{"formula": "Te2O3F2", "sg": "P-1", "xc": "HSE06", "calculated least direct gap [eV]": 4.81}
{"formula": "CN₂OSr₂", "sg": "Ibam, #72", "xc": "HSE06", "calculated least direct gap [eV]": 4.57}
{"formula": "HO₃RbTe", "sg": "P1̄, #2", "xc": "HSE06", "calculated least direct gap [eV]": 4.72}
{"formula": "Br₉Cs₂Ta₃", "sg": "C2/m, #12", "xc": "HSE06", "calculated least direct gap [eV]": 1.91, "calculated band gap with spin-orbit coupling [eV]": 1.78}
{"formula": "andalusite-type Al₂GeO₅", "xc": "HSE06", "calculated least direct gap [eV]": 5.70}
{"formula": "B₂GaLuO₆", "sg": "R3̄, #148", "xc": "HSE06", "calculated least direct gap [eV]": 7.07}
{"formula": "F₂IKO₂", "sg": "Pca2₁, #29", "xc": "HSE06", "calculated least direct gap [eV]": 5.73}
{"formula": "O₉SrV₄", "sg": "P4/n, #85", "xc": "HSE06", "calculated least direct gap [eV]": 4.02, "density [g/cm³]": 3.80, "energy above competing phases [meV/atom]": 0}
{"formula": "CrFeO₃", "sg": "R3c, #161", "xc": "r2SCAN", "calculated least direct gap [eV]": 1.41, "measured": "CrFeO3 (alloy, R-3c): band gap = 1.67 eV (diffuse reflectance at room temperature)"}
{"formula": "KAgSe", "sg": "P4/nmm", "xc": "HSE06", "calculated least direct gap [eV]": 1.43}
{"formula": "vacancy-ordered double perovskite Cl₆Cs₂Sn", "xc": "HSE06", "calculated least direct gap [eV]": 3.94, "measured": "band gap = 3.9 eV (vacancy-ordered double perovskite)"}
{"formula": "CsAsTeO6", "sg": "P312", "xc": "HSE06", "calculated least direct gap [eV]": 5.08}
{"formula": "Hg₃Te₄Zn", "sg": "I4̄2m, #121", "xc": "HSE06", "calculated least direct gap [eV]": 0.47}
{"formula": "Cd₂S₃Zn", "sg": "Cmc2₁, #36", "xc": "r2SCAN", "calculated least direct gap [eV]": 1.87}
{"formula": "CaI₃In", "sg": "Cmcm, #63", "xc": "HSE06", "calculated least direct gap [eV]": 3.69}
{"formula": "Cs₃H₂Sb", "sg": "Pnma, #62", "xc": "HSE06", "calculated least direct gap [eV]": 2.14}